HSE06 predicts that Ba2 Ga1 O6 Ta1 in #123 has a computed E_gap of 2.55 eV. MVS predicts that CoNiZnGa in I-4m2 has a computed E_gap of 0.00 eV. HSE06 gives Ge2 Pb1 Te3 in #8 (-1% isotropic strain within the (001) plane) a computed E_gap of 0.94 eV. DSH predicts that Al2 In1 N4 Sc1 in #115 (+2.4% isotropic strain within the (100) plane) has a computed E_gap of 3.03 eV. PBEsol+SOC gives Au1 Mg1 Zn1 Zr1 in #216 (constrained to the MgZrAuAg lattice) a computed E_gap of 0.00 eV. GW (G₀W₀@r2SCAN) gives Al1 In2 N5 Y2 in #166 a computed E_gap of 2.16 eV. r2SCAN gives O6 Pt1 Se1 Sr1 in #149 a computed E_gap of 2.68 eV. r2SCAN predicts that Cl6 Ge1 K1 Li1 in #216 has a computed E_gap of 2.25 eV. HSE06 gives zinc-blende InP (-1.5% isotropic strain within the (110) plane) a computed E_gap of 1.43 eV. When unstrained InP (sphalerite, F-43m) is measured, the band gap is 1.35 eV (at Γ). HSE06 predicts that Ag2 Si1 Te3 in #15 has a computed E_gap of 0.56 eV. HSE06 predicts that Cu1 S1 Se1 Tl1 in #24 has a computed E_gap of 0.00 eV. PBEsol gives Fe1 Na2 O2 in #164 (remark: not the ground state) a computed E_gap of 0.00 eV. HSE06 gives Mg2Sc3Ag in P4/mmm a computed E_gap of 0.00 eV. HSE06 predicts that Al2 O4 Sr1 in #227 has a computed E_gap of 4.96 eV. Measurements on Al2 O4 Sr1 (P21) find an optical gap of 6.5 eV (onset of fundamental absorption in VUV spectra). HISS+SOC predicts that Al3 Mo2 Pt2 Ti1 in #99 has a computed E_gap of 0.00 eV. HSE06 gives Ba1 Bi2 Ca2 O1 Sr1 in #107 a computed E_gap of 1.17 eV.